Computed values

| crystal | space group | case | functional | calculated direct band gap [eV] | measured |
|---|---|---|---|---|---|
| ordered MgSn0.5Si0.5As2 | #5 | - | DFT (PBEsol) | 0.823 | - |
| O9Pb3Sn2Ti | #6 | - | PW91 | 2.039 | - |
| BaPbZr2O6 | P4/mmm | -0.8% uniaxial strain along [001] | HSE06@PBE | 4.926 | - |
| HfSnO4 | P21/c | - | HSE06@PBE | 4.396 | - |
| AlNbO4 | #115 | under 12 GPa | hybrid DFT (HSE06) | 3.825 | - |
| ordered Cd0.5Zn0.5Te | #160 | - | HSE06@PBE | 1.575 | - |
| H2KO3PTe | #8 | - | PBE0@PBE | 4.887 | - |
| rutile (O2Ti) | - | uniaxial [001] strain of -0.8% | GW (G0W0@PBE) | 3.145 | unstrained O2Ti (rutile, P42/mnm): smallest direct gap 3.2 eV |
| Al2O3 | #148 | biaxial ε∥ = -3%, (0001) plane | GW (G0W0@PBE) | 8.961 | unstrained Al2O3 (R-3c): band gap 8.8 eV |
| antiperovskite Ca3SnO | Pm-3m | +2.25% shear strain between [001] and [110] | hybrid DFT (HSE06) | 0.234 | - |
| GaO2Tl | #227 | under 5 GPa | HSE06@PBE | 3.710 | - |
| GeO8Ti3 | #160 | - | GFN1-xTB (tight binding) | 3.219 | - |